We ran r2SCAN on ordered InAs0.5P0.5 in No. 129 and found that its lattice parameter a is 3.962 angstrom, its c is 11.18 angstrom, its density is 6.351 g/cc and its ⟨dNN⟩ is 2.740 angstrom.
We ran r2SCAN+D3(BJ) on NbPt2S4Se2 in No. 12 and found that its lattice parameter a is 18.16 angstrom, its unit-cell parameter b is 3.565 angstrom, its c is 5.650 angstrom, its density is 6.987 g/cc, its ⟨dNN⟩ is 2.431 angstrom and its ∠(a, c) of the conventional cell is 91.39 deg.
When Si5C in No. 10 is calculated with r2SCAN, the lattice parameter a is 6.272 angstrom, the unit-cell parameter b is 3.572 angstrom, the c is 8.842 angstrom, the density is 2.555 g/cc, the ⟨dNN⟩ is 2.087 angstrom and the ∠(a, c) of the conventional cell is 90.73 deg.
When Y6Ag4AlGa in No. 12 ((010) in-plane biaxial strain of +1.6%) is calculated with r2SCAN, the lattice parameter a is 15.60 angstrom, the unit-cell parameter b is 5.044 angstrom, the c is 8.993 angstrom, the density is 6.091 g/cc, the ⟨dNN⟩ is 3.096 angstrom and the minimum first-shell coordination distance d_min of Y is 3.065 angstrom.
We ran r2SCAN on La3Rh2NiSn3 in No. 189 and found that its lattice parameter a is 7.556 angstrom, its c is 4.121 angstrom, its density is 8.455 g/cc and its ⟨dNN⟩ is 2.894 angstrom.
We ran HSE06 on MgHg2ZnTe4 in No. 115 (-1% strain applied along the [001] axis) and found that its lattice parameter a is 4.567 angstrom, its c is 12.73 angstrom, its density is 6.263 g/cc, its ⟨dNN⟩ is 2.761 angstrom, its minimum first-shell coordination distance d_min of Hg is 2.829 angstrom and its distance from mercury to the furthest atom in its first coordination sphere is 2.831 angstrom.
When CrPt9Ag2 in No. 123 (moments aligned ferromagnetically) is calculated with PBEsol, the lattice parameter a is 3.910 angstrom, the c is 11.76 angstrom, the density is 18.69 g/cc and the ⟨dNN⟩ is 2.732 angstrom.
We ran r2SCAN+rVV10 on C in No. 166 (+1% strain applied along the [0001] axis) and found that its lattice parameter a is 2.455 angstrom, its c is 20.70 angstrom, its density is 2.214 g/cc, its ⟨dNN⟩ is 1.418 angstrom, its minimum first-shell coordination distance d_min of C is 1.418 angstrom and its distance from carbon to the furthest atom in its first coordination sphere is 1.418 angstrom. In experiments on unstrained C (hexagonal, P63/mmc), the density is 2.26 g/cm³ (293 K).
We ran r2SCAN on Ta5Mn in Cmmm (-4.5% biaxial strain in the (001) plane) and found that its lattice parameter a is 4.412 angstrom, its unit-cell parameter b is 13.00 angstrom, its c is 3.379 angstrom, its density is 16.45 g/cc, its ⟨dNN⟩ is 2.702 angstrom and its minimum first-shell coordination distance d_min of Ta is 2.636 angstrom.
We ran HSE06 on CsTiSe2 in No. 15 ((100) in-plane biaxial strain of -1%) and found that its lattice parameter a is 7.994 angstrom, its unit-cell parameter b is 12.90 angstrom, its c is 6.025 angstrom, its density is 3.900 g/cc, its ⟨dNN⟩ is 2.788 angstrom and its minimum first-shell coordination distance d_min of Cs is 3.807 angstrom.
When In4GaAlN6 in No. 143 is calculated with r2SCAN, the lattice parameter a is 5.902 angstrom, the c is 5.538 angstrom, the density is 6.362 g/cc, the ⟨dNN⟩ is 2.006 angstrom, the minimum first-shell coordination distance d_min of Al is 1.873 angstrom and the distance from aluminum to the furthest atom in its first coordination sphere is 1.939 angstrom.
When WCrNi in No. 74 ((010) in-plane biaxial strain of +2%) is calculated with r2SCAN, the lattice parameter a is 4.659 angstrom, the unit-cell parameter b is 4.665 angstrom, the c is 6.963 angstrom, the density is 12.93 g/cc, the ⟨dNN⟩ is 2.467 angstrom and the minimum first-shell coordination distance d_min of Cr is 2.329 angstrom.
We ran r2SCAN on simple cubic BaBiO3 (P = 4 GPa) and found that its lattice parameter a is 4.330 angstrom, its density is 8.065 g/cc, its ⟨dNN⟩ is 2.344 angstrom, its minimum first-shell coordination distance d_min of O is 2.165 angstrom, its distance from oxygen to the furthest atom in its first coordination sphere is 2.165 angstrom and its relative volume change is -3.021 %. In experiments on BaBiO3 (orthorhombic) at ambient pressure, the density is 7.88 g/cm³.
When Mg2ZrTiO6 in No. 146 ((11-20) in-plane biaxial strain of -1.2%) is calculated with r2SCAN, the lattice parameter a is 5.140 angstrom, the c is 27.66 angstrom, the density is 4.421 g/cc, the ⟨dNN⟩ is 1.960 angstrom, the minimum first-shell coordination distance d_min of O is 1.868 angstrom and the distance from oxygen to the furthest atom in its first coordination sphere is 2.220 angstrom.
When Mo5Al2C2N in R-3m (at 15 GPa) is calculated with r2SCAN, the lattice parameter a is 2.882 angstrom, the c is 49.45 angstrom, the density is 8.007 g/cc, the ⟨dNN⟩ is 2.229 angstrom, the minimum first-shell coordination distance d_min of Mo is 2.082 angstrom and the distance from molybdenum to the furthest atom in its first coordination sphere is 2.151 angstrom.
We ran r2SCAN on In4Te3 in No. 58 ((100) in-plane biaxial strain of -4.5%) and found that its lattice parameter a is 13.37 angstrom, its unit-cell parameter b is 15.28 angstrom, its c is 4.270 angstrom, its density is 6.410 g/cc, its ⟨dNN⟩ is 2.875 angstrom and its minimum first-shell coordination distance d_min of In is 2.770 angstrom. When In4Te3 (Pnnm) is measured, a = 12.756, b = 15.63, c = 4.441 Å (diffraction, on the paper's own axes).